OSeTi (space group P213, cubic) was studied in HSE06, where its calculated band-gap energy equals 1.94 eV.

Within harmonic phonons in HSE06 (as a correction to r²SCAN's), O6PbTi2 (space group C2/m, monoclinic) is found to have a HSE06-calculated single-axis √⟨u²⟩ of Ti at T = 298 K of 0.066 angstrom and a Ti phonon band center from HSE06 of 323 cm-1.

Within AMSET without the carriers' screening of phonons (r²SCAN's bands fitted to HSE06's, with spin-orbit coupling), monoclinic BiO3Sr (temperature: 300, bands: hse06, carriers: holes, doping: 19) is found to have a p-type carrier mobility at 300 K computed with AMSET of 22 cm² V⁻¹ s⁻¹, an AMSET-calculated p-type mobility at 300 K along the axis with the second-highest mobility of 30 cm² V⁻¹ s⁻¹, a polar optical phonon (POP) fraction of intrinsic hole scattering at 300 K of 94 %, an inverse hole lifetime due to polar phonons in the impurity-free crystal at 300 K of 89.1 per ps, a hole mobility at p = 10¹⁹ cm⁻³ and 300 K (AMSET) of 18 cm² V⁻¹ s⁻¹ and an AMSET electrical conductivity at 300 K for a hole concentration of 10¹⁹ cm⁻³ of 29 S/cm.

LaO6RuSb (space group P312, trigonal) was studied in r²SCAN, where its cell volume per atom equals 13.9 A^3/atom.

Within HSE06, Ce6O12W (space group R-3, rhombohedral) is found to have a calculated E_g^dir of 1.11 eV.

C2GaTiV2 (space group P63/mmc, hexagonal) was studied in r²SCAN, where its ρ equals 5.98 g cm⁻³, its energy relative to the most stable decomposition products equals -13 meV atom⁻¹, its cohesive energy equals 6.08 eV per atom and its electronic DOS g(E_F) equals 0.43 per eV per atom.

ScW2 (space group Fd-3m) was studied in r²SCAN, where its compression modulus equals 190 GPa.

Within an optimally tuned hybrid (PBE-based), AgGaMgSe3 (space group C222, orthorhombic) is found to have a tuned short-range Fock exchange fraction α of 30.7 % and a ⟨r²⟩ − ⟨r⟩² of the Wannier function used for tuning of 2.32 Å².

GeNbTe6 (space group C2/m, monoclinic) was studied in r²SCAN+rVV10, where its ρ equals 6.61 g cm⁻³, its energy relative to the most stable decomposition products equals 25 meV atom⁻¹, its cohesive energy equals 3.46 eV per atom and its electronic DOS g(E_F) equals 0.43 per eV per atom.

CoZr2 (space group I4/mcm, tetragonal) was studied in r²SCAN, where its ρ equals 7.18 g cm⁻³, its energy relative to the most stable decomposition products equals 46 meV atom⁻¹, its cohesive energy equals 5.54 eV per atom and its electronic DOS g(E_F) equals 0.85 per eV per atom.

La2Sn2O7 (space group P21/c) (gap: HSE06, wavelength: 589, thickness: 500) was studied in r²SCAN with independent particles and HSE06's gap, where absorption reaches 1 per μm, where its photon energy at which the absorption coefficient reaches 1 μm⁻¹ equals 3.83 eV.

AuBPd4 (space group C2/m, monoclinic) was studied in r²SCAN, where its compression modulus equals 168 GPa.

YZr4N4 (space group I4/m) was studied in PBEsol, where its minimum eigenvalue of the electron-phonon resistivity tensor ρ_e-ph at 300 K equals 20.60 μΩ-cm, its electrical resistivity anisotropy ratio (max/min) equals 1.60, its resistivity due to phonon scattering at 77 K, calculated with Ziman's formula equals 2.00 μΩ-cm, its temperature coefficient of resistivity (TCR) due to electron-phonon scattering at 300 K equals 0.456 % per K, its Drude relaxation time at 300 K equals 10.3 fs and its plasma frequency (PBEsol) equals 4.17 eV.

Within HSEsol, BeO2Zn (space group I-42d, tetragonal) is found to have a calculated E_g^dir of 4.64 eV, a ρ of 5.03 g cm⁻³ and an energy relative to the most stable decomposition products of 48 meV atom⁻¹.

Within AMSET without the carriers' screening of phonons (r²SCAN's bands fitted to HSE06's, with spin-orbit coupling), Cd2MgSe3 (space group Imm2, orthorhombic) is found to have a polar optical phonon (POP) fraction of intrinsic electron scattering at 900 K of 96 %, an AMSET n-type PF_best/PF_worst at 900 K and the optimal doping for the best axis of 1.0, an n-type PF_max at 900 K (AMSET, best axis) of 4.3 μW/(cm K²), a σ (AMSET, n_e = 10¹⁹ cm⁻³, T = 900 K) of 78 S/cm and a μ_e (n = 10¹⁹ cm⁻³, 900 K, AMSET) of 49 cm² V⁻¹ s⁻¹.

When Mn2O7Y2 (Fd-3m) is measured, the saturation moment per atom is 0.4818 μB (powder, 5 K, magnetization versus field). pyrochlore Mn2O7Y2 was studied in r²SCAN, where its net magnetization equals 0.55 Bohr magnetons per atom.

Within r²SCAN+rVV10, Pd3Te2 (space group Cmcm, orthorhombic) is found to have an E_form of -0.34 eV per atom.

Ba2Sn (space group Pnma) was studied in r²SCAN, where its G-modulus equals 11 GPa and its elastic modulus (E) equals 29 GPa.

CuO6V2 (space group P-1, triclinic) was studied in HSE06, on the structure from r²SCAN+U, of the electrons alone, at long wavelengths, where its refractive index n equals 2.125 and its refractive index anisotropy (Δn) equals 0.152.

A (001) slab of Dy5P4S (space group I4/m, tetragonal) was studied in r²SCAN, where its surface energy equals 0.82 J m⁻².

As2NiU (space group P4/nmm, tetragonal) was studied in r²SCAN, with independent particles, where its 365 nm k value of the film equals 2.31 and its refractive index n of the film at 365 nm equals 2.77.

CaCoN2Sr (space group C2/m, monoclinic) was studied in r²SCAN, where its cell volume per atom equals 16.5 A^3/atom.

Within r²SCAN, La2Pd21P6 (space group Fm-3m) is found to have a cell volume per atom of 15.7 A^3/atom.

Within HSE06, Mo2O3 (space group R-3c, rhombohedral) (temperature: 300) is found to have a relative contribution of four-phonon processes to the scattering of heat-carrying modes at 300 K, from the Boltzmann transport equation with HSE06 of 15.1 % and a thermal-conductivity-weighted median phonon mean free path at 300 K from HSE06 BTE calculations of 19.9 nm.